monoclinic Ti(NO₃)₄ (P2₁/c, #14); HSE06; calculated energy gap 4.69 eV
orthorhombic LiCuZrTe₃ (Pnma, #62); B3LYP; calculated energy gap 1.10 eV
hexagonal SrAl₃ (P6₃/mmc, #194); r2SCAN; calculated energy gap 0.00 eV
Ga2AsP (P-4m2); HSE06; calculated energy gap 1.93 eV [experiment: Ga2AsP (alloy, F-43m): band gap 2.0 eV (300 K)]
trigonal SrBi₂O₆ (P3̄1m, #162); QSGW; calculated energy gap 4.33 eV [experiment: optical gap 2.0 eV (diffuse reflectance)]
tetragonal Pd₉ZnSb₂ (P4/mmm, #123); r2SCAN; calculated energy gap 0.00 eV
Hf2TiO6 (P42/mnm); r2SCAN0; calculated energy gap 5.48 eV
FeAsSe (P21/c); HSE06; calculated energy gap 1.16 eV [experiment: band gap 0.6 eV (arsenopyrite type, ceramic, thermal gap, from data at 600-900 K, resistivity versus temperature)]
triclinic ZnHPO₄·H₂O (P1̄, #2); r2SCAN+rVV10; calculated energy gap 4.98 eV
orthorhombic LaCrSe₃ (Pnma, #62); HSE06; calculated energy gap 0.60 eV
rhombohedral Sn₃WO₆ (R3̄, #148); HSE06; calculated energy gap 1.18 eV
trigonal Ca₄Sb₂O₉ (P3̄c1, #165); r2SCAN; calculated energy gap 3.78 eV
orthorhombic BaTm₂O₄ (Cmcm, #63); DD-r2SCANH (remark: 4f levels left out); calculated energy gap 5.52 eV
monoclinic Cu₂CdSnSeS₃ (Cm, #8); HSE06; calculated energy gap 0.99 eV
Ag2CdSnSe3S (Cm); HSE06; calculated energy gap 0.82 eV
Al2C (P63/mmc); HSE06; calculated energy gap 0.38 eV